crystal, space group, case, theory, remark, result, experiment
Ag1 Au1 S4, "P2/c, no. 13", -, LC-ωPBE, -, photon energy at which the absorption coefficient reaches 10 μm⁻¹ 6.177 eV; reflectivity at 589 nm 17.20 %; real part of the complex refractive index at 589 nm 2.418; absorption index k at 589 nm 0.000; real part of the complex refractive index at 193 nm 4.492; absorption index k at 193 nm 1.141, -
Al2 La3 Mg1, "P-3m1, no. 164", "(11-20) surface plane, thickness t = 8.0 Å", SOGGA, -, DOS within ~0.2 eV of E_F 1.078 states/eV per atom, -
As6 Ca3 Hf1 Sc2, "C2/m, no. 12", -, r²SCAN, -, volume 23.1 A^3/atom, -
orthorhombic LaTaO4, -, -, CAM-B3LYP, -, calculated largest energy gap near the Fermi level 8.234 eV; calculated energy gap between occupied and unoccupied states 8.234 eV, -
Al1 Lu3 O6, "R-3, no. 148", "neutral Al-on-Lu antisite defect, vs. pure elements, 40 atoms/cell", r²SCAN+D4, -, energy of formation 2.89 eV, -
Al2 Cr1 Mn1, -, "(110)-oriented film, slab thickness of about 10 Å", PBEsol, -, calculated band gap E_g 0.00 eV, -
Fe8 Mo3 Sc1, "P3m1, no. 156", -, r²SCAN, doubtful, DOS within ~0.4 eV of E_F 0.822 states/eV per atom; DOS spin polarization near E_F 12.17 %; maximum site-projected spin moment 2.750 μ_B, -
As2 Ca1 Co4, "P4_2/mnm, no. 136", -, MACE-MPA-0 (machine-learned potential), -, VRH shear modulus G 71.98 GPa; Hill-averaged Young's modulus 184.0 GPa; elastic stiffness constant C11 196.9 GPa; elastic stiffness constant C12 101.8 GPa; elastic stiffness constant C13 99.71 GPa; elastic stiffness constant C33 258.2 GPa, -
Al3 As2 Sb1, "P6_3mc, no. 186", "substitutional Te impurity at the As site (site 1 of 2), sublattice concentration 1/16", r²SCAN, -, "unit cell dimension a 4.154 angstrom; unit-cell edge length c 20.37 angstrom; doped-site bond distance d_avg, averaged over the 4 nearest neighbours 2.726 angstrom; ΔV_atom/V_atom 1.528 %", -
Br6 Cs2 Ta1, "Fm-3m, no. 225", -, HSE06, doubtful: it includes the strain energy of another functional's geometry, E_f -1.48 eV/atom, -
F8 Ni1 Pd2, "C2/m, no. 12", "(100) surface plane, thickness t = 13.4 Å", r²SCAN, not the ground state; doubtful, magnetic moment per atom 0.16 μB/atom, -
Sc5 Si3, "P6_3/mcm, no. 193", "substitutional Zr impurity at the Sc site (8-fold site), sublattice concentration 1/30", r²SCAN+SOC, -, DOS within ~0.4 eV of E_F 0.619 states/eV per atom, -
Au2 Nb1 Zn3, "P4/mmm, no. 123", "(101) surface plane, thickness t = 11.1 Å", r²SCAN, -, average nearest-neighbor distance 2.652 angstrom; geometric slab thickness excluding atomic radii 10.47 angstrom; minimum interatomic distance 2.624 angstrom, -
Ca1 F6 Ti1, "C2/m, no. 12", "(100) surface plane, thickness t = 12.3 Å", LDA, -, CBM depth below vacuum 4.86 eV, -
ordered Na0.5Li0.5VSe1.5S0.5, "C2/m, no. 12", -, HSE06, -, volume 16.9 A^3/atom, -
In1 Mo2 O8 Rb1, "P-3m1, no. 164", -, HISS, -, calculated largest energy gap near the Fermi level 6.481 eV; calculated energy gap between occupied and unoccupied states 6.481 eV, -
Cd5STe4, Cm, "neutral Te-on-Cd antisite (site 3 of 5), 30-atom cell, from the pure elements", r²SCAN+D4, -, energy of formation 2.51 eV, -
Bi2 S2 Se1, "Immm, no. 71", "(010) surface plane, thickness t = 8.3 Å", HSE06, -, "calculated direct gap E_g,dir 1.364 eV", -
ordered PdIn0.75Al0.25, "R3, no. 146", -, HSE06, -, DOS within ~0.4 eV of E_F 0.242 states/eV per atom, -
Cu3 Sb1 Se4, "Pmn2_1, no. 31", "substitutional P impurity at the Se site (site 1 of 3), sublattice concentration 1/16", r²SCAN, -, substitution energy 0.58 eV, -
ordered Ga0.7Al0.3, "C2/m, no. 12", "(110) surface plane, thickness t = 11.5 Å", r²SCAN+D4, -, surface energy γ 0.74 J m-2, -
TaMoS4, Pmma, "sheet, 2 layers", HISS+SOC, -, WF 6.34 eV, -
BaCuSn, P-6m2, "Ag substituting for Cu, 1 in 8", r²SCAN, -, DOS within ~0.4 eV of E_F 0.672 states/eV per atom, -
LiFePb2O6, R3, "neutral Pb vacancy (site 2 of 2), 40-atom cell, from the pure elements", r²SCAN, doubtful, energy of formation 3.09 eV, -
AgZnPO4, I-4, -, SevenNet-l3i5 (machine-learned potential), -, volume 14.9 A^3/atom, "AgZnPO4 (P21/c): volume 14.08 Å³/atom (296 K, diffraction)"
Sc3Ir2CoSn3, P-62m, "neutral Sn vacancy, 27-atom cell, from the pure elements", HSE06, doubtful: it includes the strain energy of another functional's geometry, energy of formation 2.89 eV, -
ScInTe3, Cmc21, "sheet, 2 layers", LDA, -, ionization potential (IP) 5.33 eV, -
Mn1 S2, "R-3m, no. 166", -, rev-vdW-DF2, -, volume 17.3 A^3/atom, Mn1 S2 (Pa-3): volume 18.76 Å³/atom (diffraction)
Hf1 Nb2 Se6, -, "substitutional Sb impurity at the Nb site in a sheet, sublattice concentration 1/6", HISS, -, WF 5.53 eV, -
Cu1 Sn4, "Ccce, no. 68", -, r²SCAN-L, -, DOS within ~0.4 eV of E_F 0.445 states/eV per atom, -
Pt2 S2 Se4 Ti1, "P-3m1, no. 164", -, HSE06+D3(BJ), -, DOS within ~0.4 eV of E_F 0.195 states/eV per atom, -
CaPd2PAs, I4mm, -, r²SCAN, -, DOS within ~0.2 eV of E_F 0.365 states/eV per atom, -